HSE12s run on marcasite-type RuN2, +3% uniaxial strain along [001] finished: volume = 8.9 Å³/atom
r²SCAN run on Ca2SSe in No. 166 finished: volume = 24.7 Å³/atom
PET-MAD-S 1.6 (machine-learned potential) run on Hf4CN2 in No. 119 finished: volume = 13.5 Å³/atom
HSEsol run on Ta2V in No. 129 finished: volume = 16.1 Å³/atom
r2SCAN+D3(BJ)-ATM run on Cs2PdH4 in P42/mnm finished: volume = 23.9 Å³/atom
vdW-DF3-opt2 run on SrLaAg2As2 in No. 164 finished: volume = 24.2 Å³/atom
PET-OMat-S (machine-learned potential) run on Ta2ZnC in R3m finished: volume = 14.6 Å³/atom
GGA-PBEsol run on NaZnSb in P-6m2 finished: volume = 26.8 Å³/atom [measured: NaZnSb (P4/nmm): volume 24.61 Å³/atom (diffraction)]
HSE03+SOC run on TiTaNi2Al4 in No. 25 finished: volume = 14.3 Å³/atom
Stillinger-Weber (force field) run on Cd6TeS4Se in Cm finished: volume = 26.7 Å³/atom
r²SCAN run on PtNiGe2Si2 in R-3m, +1.2% uniaxial strain along [0001] finished: volume = 15.7 Å³/atom
rVV10 run on ZnWS4 in P2/c finished: volume = 21.2 Å³/atom
GGA-PBEsol run on Cu2Al2SeSTe2 in C2 finished: volume = 23.1 Å³/atom
HISS+SOC run on AlIn2GaO4F4 in No. 8 finished: volume = 13.2 Å³/atom
PET-OMat-S (machine-learned potential) run on Mn7Pd in Im-3m finished: volume = 13.3 Å³/atom
r²SCAN run on YRhTe in F-43m, -0.8% biaxial strain in the (111) plane finished: volume = 22.7 Å³/atom
HSE06+D3(BJ) run on Ga4Te3Se in No. 6 finished: volume = 27.5 Å³/atom
GGA-PBEsol run on CuGaI4 in No. 82 finished: volume = 35.5 Å³/atom [measured: volume 35.91 Å³/atom (diffraction)]
PET-OMAD-S (machine-learned potential) run on HfZrPd2Cu2Al2 in No. 115 finished: volume = 15.5 Å³/atom
MACE-MPA-0 (machine-learned potential) run on L12 Fe3Ge finished: volume = 12.2 Å³/atom [measured: Fe3Ge (P63/mmc): volume 12.21 Å³/atom (diffraction)]
GGA-PBEsol run on TiNb2CN2 in No. 139 finished: volume = 10.4 Å³/atom
r2SCAN+SOC run on TiZr3Pd2 in P4mm finished: volume = 19.0 Å³/atom
WC run on Na2YInO4 in No. 10 finished: volume = 13.2 Å³/atom
HSE run on Na3Ag3Sb2 in R-3m, +2% uniaxial strain along [0001] finished: volume = 26.8 Å³/atom